{"compound": "LaTeCl", "space_group": "P4/nmm", "method": "HSEsol", "calculated largest eigenvalue gap in the neighborhood of the Fermi level [eV]": 1.204, "calculated HOMO-LUMO gap [eV]": 1.204}
{"compound": "MnS (manganese sulfide)", "space_group": "R3̄m", "method": "HSE06", "calculated largest eigenvalue gap in the neighborhood of the Fermi level [eV]": 2.868, "calculated HOMO-LUMO gap [eV]": 2.868, "largest local magnetic moment (spin contribution) [μB]": 4.405, "observed": "MnS (Fm-3m): ordered moment 4.54 μB (powder, for Mn, 4.2 K, neutron diffraction)"}
{"compound": "GaAlO₃", "space_group": "R32", "system": "neutral vacancy on the Al sublattice, 40-atom host supercell", "method": "HSE06", "calculated largest eigenvalue gap in the neighborhood of the Fermi level [eV]": 4.413, "calculated HOMO-LUMO gap [eV]": 0.467, "total spin magnetic moment of the cell [μB]": 3, "largest local magnetic moment (spin contribution) [μB]": 0.549, "observed": "GaAlO3 (alloy, R-3c): band gap 6.45 eV (film, XPS energy-loss onset)"}
{"compound": "ordered Hf₀.₂₅Zr₀.₂₅Ti₀.₅O₂", "space_group": "P2", "system": "neutral Zr antisite on the Ti site (site 2 of 2), 24-atom host supercell", "method": "WC", "calculated largest eigenvalue gap in the neighborhood of the Fermi level [eV]": 3.094, "calculated HOMO-LUMO gap [eV]": 3.094}
{"compound": "hexagonal lithium antimonide", "space_group": "P6₃/mmc", "system": "neutral Li antisite on the Sb site, 24-atom host supercell", "method": "PBEsol", "remark": "doubtful: the moment doesn't fit the electron count, so bands are partly filled on this k-mesh", "calculated largest eigenvalue gap in the neighborhood of the Fermi level [eV]": 0.352, "calculated HOMO-LUMO gap [eV]": 0.000, "observed": "undoped Li3Sb (α, Na3As type, P63/mmc): band gap 1.0 eV (thermal gap, approximate)"}
{"compound": "ordered MoS₁.₅Se₀.₅", "space_group": "Pmm2", "system": "neutral native Se interstitial, 24-atom host supercell", "method": "LDA", "calculated largest eigenvalue gap in the neighborhood of the Fermi level [eV]": 0.268, "calculated HOMO-LUMO gap [eV]": 0.268, "observed": "MoS1.5Se0.5 (alloy, P63/mmc): optical gap 1.79 eV (1 layer, photoluminescence)"}
{"compound": "ordered Ge₀.₅Si₂.₅N₄", "space_group": "I4̄", "system": "substitutional Al impurity at the Si site (site 2 of 2), 10% Al substitution", "method": "MS2", "calculated largest eigenvalue gap in the neighborhood of the Fermi level [eV]": 3.623, "calculated HOMO-LUMO gap [eV]": 0.000}
{"compound": "ordered Sn₀.₁₂₅Si₀.₈₇₅C", "space_group": "Cm", "method": "LAK", "calculated largest eigenvalue gap in the neighborhood of the Fermi level [eV]": 2.379, "calculated HOMO-LUMO gap [eV]": 2.379}
{"compound": "ordered W₀.₂₅Mo₀.₇₅SSe", "space_group": "P3m1", "method": "LDA", "calculated largest eigenvalue gap in the neighborhood of the Fermi level [eV]": 0.493, "calculated HOMO-LUMO gap [eV]": 0.493}
{"compound": "ZrTiO4", "space_group": "C2/m", "system": "N substituting for O (site 1 of 4), 1 in 24", "method": "PBEsol", "calculated largest eigenvalue gap in the neighborhood of the Fermi level [eV]": 1.587, "calculated HOMO-LUMO gap [eV]": 0.654, "observed": "undoped ZrTiO4 (alloy, Pbcn): band gap 3.65 eV (diffuse reflectance at room temperature)"}
{"compound": "C (carbon)", "space_group": "R3̄m", "system": "substitutional P impurity, 3.12% P doping, +0.5% biaxial strain in the (111) plane", "method": "GFN1-xTB (tight binding)", "calculated largest eigenvalue gap in the neighborhood of the Fermi level [eV]": 3.953, "calculated HOMO-LUMO gap [eV]": 0.000, "observed": "undoped C (diamond, Fd-3m): band gap 5.47 eV"}
{"compound": "Zn2SiO4", "space_group": "I-42d", "system": "B substituting for Si, 1 in 4", "method": "HSE06", "calculated largest eigenvalue gap in the neighborhood of the Fermi level [eV]": 3.341, "calculated HOMO-LUMO gap [eV]": 0.665, "total spin magnetic moment of the cell [μB]": 1, "largest local magnetic moment (spin contribution) [μB]": 0.206, "observed": "undoped Zn2SiO4 (willemite, R-3): band gap 5.4 eV"}
{"compound": "Al₃As₂Sb", "space_group": "P3m1", "method": "PBEsol", "calculated largest eigenvalue gap in the neighborhood of the Fermi level [eV]": 0.649, "calculated HOMO-LUMO gap [eV]": 0.649}
{"compound": "MgSiO3", "space_group": "R32", "system": "neutral Mg vacancy, 40-atom cell", "method": "HSE06@PBE", "calculated largest eigenvalue gap in the neighborhood of the Fermi level [eV]": 5.190, "calculated HOMO-LUMO gap [eV]": 0.233, "total spin magnetic moment of the cell [μB]": 2, "largest local magnetic moment (spin contribution) [μB]": 0.221, "observed": "undoped MgSiO3 (enstatite, Pbca): band gap 8.8 eV (300 K, normal-incidence specular reflectance)"}
{"compound": "Al₄SnO₈", "space_group": "C2/m", "system": "neutral vacancy on the O sublattice (next to 4 Al), 39-atom host supercell", "method": "LDA", "calculated largest eigenvalue gap in the neighborhood of the Fermi level [eV]": 1.946, "calculated HOMO-LUMO gap [eV]": 1.946}
{"compound": "K₂PdC₂", "space_group": "P3̄m1", "system": "neutral vacancy on the Pd sublattice, 30-atom host supercell", "method": "LDA", "calculated largest eigenvalue gap in the neighborhood of the Fermi level [eV]": 1.480, "calculated HOMO-LUMO gap [eV]": 1.480, "observed": "K2PdC2 (P-3m1): optical gap 2.55 eV (at the absorption edge's inflection point, at an unstated temperature, by diffuse reflectance, on a powder)"}
{"compound": "HfGe₂Si₃N₈", "space_group": "C2", "system": "neutral vacancy on the Ge sublattice, 28-atom host supercell", "method": "PBE0@PBE", "calculated largest eigenvalue gap in the neighborhood of the Fermi level [eV]": 2.663, "calculated HOMO-LUMO gap [eV]": 2.663}
{"compound": "half-Heusler ScPtSb", "space_group": "F-43m", "system": "Au substituting for Pt, 1 in 8", "method": "HSE06", "calculated largest eigenvalue gap in the neighborhood of the Fermi level [eV]": 0.746, "calculated HOMO-LUMO gap [eV]": 0.000}
{"compound": "spinel CdAl2O4", "space_group": "Fd-3m", "method": "HSE06@PBE", "calculated largest eigenvalue gap in the neighborhood of the Fermi level [eV]": 4.228, "calculated HOMO-LUMO gap [eV]": 4.228}
{"compound": "CuAlSiSe₄", "space_group": "I4̄", "method": "HSE06", "calculated largest eigenvalue gap in the neighborhood of the Fermi level [eV]": 2.879, "calculated HOMO-LUMO gap [eV]": 2.879}
{"compound": "ordered Hf₀.₅Zr₀.₅Cl₄", "space_group": "P1", "method": "r2SCAN+rVV10", "calculated largest eigenvalue gap in the neighborhood of the Fermi level [eV]": 3.999, "calculated HOMO-LUMO gap [eV]": 3.999}
{"compound": "GaAl₂N₃", "space_group": "P3m1", "system": "substitutional S impurity at the N site (site 5 of 6), substitution level 1/24", "method": "LDA", "calculated largest eigenvalue gap in the neighborhood of the Fermi level [eV]": 2.266, "calculated HOMO-LUMO gap [eV]": 0.000, "observed": "GaAl2N3 (alloy, P63mc): band gap 4.87 eV (film, optical transmittance and reflectance)"}
{"compound": "Mg2ZnO3", "space_group": "Pmmm", "system": "neutral Mg-on-Zn antisite, 48-atom cell", "method": "PBE", "calculated largest eigenvalue gap in the neighborhood of the Fermi level [eV]": 2.530, "calculated HOMO-LUMO gap [eV]": 2.530}
{"compound": "ordered MoS₁.₂₅Se₀.₇₅", "space_group": "P3m1", "method": "HSE06@PBE", "calculated largest eigenvalue gap in the neighborhood of the Fermi level [eV]": 0.836, "calculated HOMO-LUMO gap [eV]": 0.836}
{"compound": "cubic perovskite cesium cadmium fluoride", "method": "PBEsol", "calculated largest eigenvalue gap in the neighborhood of the Fermi level [eV]": 3.169, "calculated HOMO-LUMO gap [eV]": 3.169}
{"compound": "ScAl₅N₆", "space_group": "R3", "system": "neutral vacancy on the Al sublattice (site 2 of 3), 24-atom host supercell", "method": "rev-vdW-DF2", "calculated largest eigenvalue gap in the neighborhood of the Fermi level [eV]": 2.837, "calculated HOMO-LUMO gap [eV]": 0.000}
{"compound": "AlGaN2", "space_group": "P3m1", "method": "HSE06@PBE", "calculated largest eigenvalue gap in the neighborhood of the Fermi level [eV]": 4.406, "calculated HOMO-LUMO gap [eV]": 4.406}
{"compound": "SiO₂ (silica)", "space_group": "I4/mcm", "method": "PBE0@PBE", "calculated largest eigenvalue gap in the neighborhood of the Fermi level [eV]": 7.339, "calculated HOMO-LUMO gap [eV]": 7.339, "observed": "SiO2 (phase not stated): band gap 8.95 eV"}
{"compound": "ordered Ga₀.₇₅Al₀.₂₅Sb", "space_group": "Cm", "method": "PBEsol", "calculated largest eigenvalue gap in the neighborhood of the Fermi level [eV]": 0.219, "calculated HOMO-LUMO gap [eV]": 0.219}
{"compound": "Sc₂In₃AlN₆", "space_group": "Pm", "system": "substitutional Si impurity at the In site (site 2 of 3), substitution level 1/6", "method": "PBEsol", "calculated largest eigenvalue gap in the neighborhood of the Fermi level [eV]": 1.790, "calculated HOMO-LUMO gap [eV]": 0.000}
{"compound": "zincite (zinc oxide)", "method": "PBEsol+U", "calculated largest eigenvalue gap in the neighborhood of the Fermi level [eV]": 1.116, "calculated HOMO-LUMO gap [eV]": 1.116, "observed": "band gap 3.3 eV (298 K)"}
{"compound": "LiAlBr₄ (lithium tetrabromoaluminate)", "space_group": "Cmmm", "system": "neutral Li antisite on the Al site, 48-atom host supercell", "method": "HSE06", "calculated largest eigenvalue gap in the neighborhood of the Fermi level [eV]": 3.612, "calculated HOMO-LUMO gap [eV]": 0.131, "total spin magnetic moment of the cell [μB]": 0.000, "largest local magnetic moment (spin contribution) [μB]": 0.001}